Simulation summary

Crystal & Space group & System & Method & Remark & Result & experiment \\
\hline
HfNbTiO6 & Imm2 & - & DFT-PBE & - & ρ_calc 7.418 g/cm3; average nearest-neighbor distance 2.127 Å; cell parameter a 3.539 Å; b 4.979 Å; unit-cell edge length c 10.55 Å; average Nb-site bond length (8 nearest neighbors) 2.144 Å & - \\
macedonite (PbTiO3) & - & - & GW (G₀W₀@PBE) & - & calculated direct band gap 3.818 eV & - \\
GeS2 & P6222 & - & PET-OMat-S (machine-learned potential) & - & cell volume per atom 30.2 Å³ per atom & GeS2 (I-42d): volume = 22.88 Å³/atom (diffraction) \\
NaBS2 & P21/c & - & DFT-PBEsol & without LO-TO splitting & highest-frequency Γ mode without LO–TO splitting 945 1/cm & - \\
CdMnTe2 & P3m1, #156 & - & DFT (LDA) & not the ground state & formation enthalpy -0.12 eV/atom & - \\
Ti4CN3 & P4/mmm, #123 & +2% [001] uniaxial strain & DFT-PBEsol & - & density of states within about 0.2 eV of the Fermi energy 0.402 states/eV per atom & - \\
MgZn5Se3Te3 & P3m1, #156 & - & DFT-PBEsol & - & cell volume per atom 25.9 Å³ per atom & - \\
HfZrS3Se & P3m1, #156 & -1% [0001] uniaxial strain & PBE+D3(BJ) & without LO-TO splitting & highest-frequency Γ mode without LO–TO splitting 332 1/cm & - \\